Computed values

formula; space group; system; method; remark; result; experiment
Ba3SrMg2Si4O14; Cm; +3% uniaxial strain along [010]; B1WC; -; calculated smallest direct gap 6.051 eV; -
Cd₅Zn₂S₆Se; No. 160; -3% uniaxial strain along [0001]; HSE06; -; calculated smallest direct gap 2.213 eV; -
cubic Ba₂BiTaO₆; No. 225; at 5 GPa; r2SCAN; -; calculated smallest direct gap 2.881 eV; Ba2BiTaO6 (R-3): band gap = 3.2 eV (film, 40 nm, optical absorption)
ZnAl₄As₄S; No. 160; -; M05; -; calculated smallest direct gap 3.103 eV; -
Sn₂AlTaO₆; No. 148; -; HSE06; -; calculated smallest direct gap 3.362 eV; -
ScAlTe₃; No. 36; -; LDA; -; calculated smallest direct gap 0.550 eV; -
C₂₂H₈NiO₆S₁₂; No. 14; at 3 GPa; rVV10; doubtful: the cell isn't fully relaxed; calculated smallest direct gap 0.557 eV; -
YLuAl₂O₆; No. 164; +2% uniaxial strain along [1-100], other dimensions held; PBEsol; -; calculated smallest direct gap 3.733 eV; -
RbIF₆; No. 166; -; LDA; -; calculated smallest direct gap 3.802 eV; -
CuGa₄AlTe₈; No. 111; -; HSE06; -; calculated smallest direct gap 0.821 eV; -
ScGe₂SbTe₅; No. 156; -; TASK; -; calculated smallest direct gap 0.400 eV; -
C₂H₇N₃O₂; No. 2; +2.4% biaxial strain in the (010) plane, other dimensions held; HSE06+D3; -; "calculated smallest direct gap 5.328 eV; energy relative to the unstrained cell 0.455 meV/atom; mean in-plane stress, positive in tension 0.970 GPa"; -
AgHgPS4; I-4; -; AM05; -; calculated smallest direct gap 1.759 eV; AgHgPS4 (Pc): band gap = 2.63 eV (optical band gap)
ZnGa₂GeO₆; No. 146; -; HSE06; -; calculated smallest direct gap 4.450 eV; -
La₂Hf₂O₇; No. 12; -; evGW0@r²SCAN; -; calculated smallest direct gap 6.266 eV; -
BaPbAl4S8; P422; -; GLLB-SC; -; calculated smallest direct gap 5.543 eV; -
Ba₂ZnO₃; No. 71; +1% uniaxial strain along [100]; GW (G₀W₀@HSE06); -; calculated smallest direct gap 2.291 eV; -
ordered Mg₀.₈Zn₀.₂Se; No. 166; -; LDA; -; calculated smallest direct gap 1.442 eV; -
LaAgTiO₄; No. 129; at 12 GPa; HSE06; -; calculated smallest direct gap 4.153 eV; -
Bi₅SbS₄Te₅; No. 156; -; rev-vdW-DF2; -; calculated smallest direct gap 0.155 eV; -
C₂Br₃N; No. 14; at 1.5 GPa; rVV10; -; calculated smallest direct gap 2.762 eV; -
3R-Lu₂CCl₂; -; -; revPBE0; -; calculated smallest direct gap 2.643 eV; -
AlS; No. 58; -; TASK; -; calculated smallest direct gap 2.867 eV; -
Tl₂TeCl₄I₂; No. 87; -; HSE06; -; "calculated smallest direct gap 2.930 eV; hole mass (harmonic mean over directions) 1.296 m_e"; -